According to BLYP+D3, K3Rb3H4Br2 (space group C2) has a me* of 0.64 mₑ.

According to LDA, HfZrB4 (space group P6/mmm) (-3% biaxial strain in the (10-10) plane) has a mean atomic volume of 9.2 Å3/atom.

According to PET-OMat-S (machine-learned potential), InBP2 (space group P3m1) has a lowest zone-centre optic mode frequency (negative when imaginary) of 75.47 cm⁻¹.

According to vdW-DF2, LaFAt2 (space group R3m) has a mean atomic volume of 36.4 Å3/atom.

At the r²SCAN level, HfZrSn2S8 (space group C2/m) (+2.4% biaxial strain in the (001) plane) shows a lattice parameter a of 13.11 Å, a unit cell dimension b of 7.520 Å, a cell length c of 7.349 Å, a calculated density of 4.298 g/cm³, a mean nearest-neighbour distance of 2.566 Å and a minimum first-shell distance around Sn of 2.573 Å.

At the PET-MAD-S 1.6+D3(BJ) (machine-learned potential) level, MgZnSe2 (space group P-6m2) (remark: without LO-TO splitting) shows a highest Γ-point phonon frequency of 322 cm⁻¹.

At the r²SCAN level, Hg3S2Te (space group P63mc) shows an isotropic shear modulus μ (Hill approximation) of 12.89 GPa, a Hill-averaged Young's modulus of 35.61 GPa, an elastic constant C11 of 67.39 GPa, an elastic constant C12 of 43.69 GPa, an elastic constant C13 of 35.75 GPa and an elastic constant C33 of 83.28 GPa.

At the GW (G0W0@PBE) level, orthorhombic perovskite CdTiO3 (space group Pnma) (+0.8% uniaxial strain along [001]) shows a theoretical minimum direct band gap of 3.605 eV and a median photon energy of the optical transitions of 6.804 eV. Experiment gives unstrained CdTiO3 (Pnma) a band gap of 2.8 eV (powder, diffuse reflectance).

According to r²SCAN, InGa3As2Bi2 (space group Pmm2) has a DOS within ~0.2 eV of EF of 0.029 states/eV per atom.

At the r²SCAN+rVV10 level, LiBiOSe (space group P4/nmm) (remark: doubtful: it includes the strain energy of another functional's geometry) shows an E_form of -1.24 eV/atom.

At the HSE06 level, PdPtSe2O6 (space group P-1) shows a theoretical band gap of 2.60 eV.

According to WC, Li4Zn3 (space group I4/mmm) has a mean atomic volume of 14.3 Å3/atom.

According to r²SCAN+rVV10, Ti3V2N4 (space group C2/m) (at 16 GPa) has a theoretical band gap of 0.00 eV.

At the SCAN level, Cs2AgBiBr6 double perovskite (+2.4% biaxial strain in the (001) plane) shows a hole effective mass (harmonic mean over directions) of 0.344 mₑ, a ΔE vs. the undeformed cell of 5.104 meV atom⁻¹ and a ⟨σ∥⟩ (tension positive) of 0.934 GPa.

At the PET-OMAD-S (machine-learned potential) level, Na4Si3Ge (space group Pmm2) shows a mean atomic volume of 23.6 Å3/atom.

According to HSE06+D3, C5H10N10O2 (space group P-1) (at 0.5 GPa) has a lattice parameter a of 7.141 Å, a unit cell dimension b of 7.809 Å, a cell length c of 10.13 Å, a calculated density of 1.493 g/cm³, a mean nearest-neighbour distance of 1.129 Å and a minimum first-shell distance around H of 1.030 Å. When C5H10N10O2 (P-1) is measured, a = 7.296, b = 7.97, c = 10.126 Å (single crystal, 100 K, single-crystal X-ray diffraction, on the paper's own axes).

At the PET-OMat-S (machine-learned potential) level, Au3Cd4 (space group I4/mmm) shows a mean atomic volume of 20.2 Å3/atom.

According to SevenNet-0 (machine-learned potential), TaW4MoAs6 (space group P3m1) (+1.6% uniaxial strain along [0001]) has a ΔE vs. the undeformed cell of 3.208 meV atom⁻¹ and a uniaxial stress (tension positive) of 3.609 GPa.

At the HSE06 level, HfTiZr4Sn4 (space group P4/m) shows a DOS within ~0.2 eV of EF of 0.621 states/eV per atom.

According to PBEsol, Sr3V2O8 (space group C2) (+1.6% biaxial strain in the (001) plane) has a maximum distance from V to its first-shell neighbors of 1.723 Å and an εzz (z normal to the (001) plane) of -1.011 %.

According to LDA, Sc3TiO (space group Pm-3m) (on the lattice of Sc3SnO) has a magnetization M of 0.00 μ_B/atom.

According to MS-B86bl, V4RhPt (space group F-43m) has a DOS within ~0.2 eV of EF of 0.830 states/eV per atom.

According to rev-vdW-DF2, InSbSSe2 (space group P3m1) (+1% uniaxial strain along [11-20]) has a mean atomic volume of 25.7 Å3/atom.

At the HSE06 level, Ag5Se2Cl (space group C2/m) shows an E_form of -0.25 eV/atom.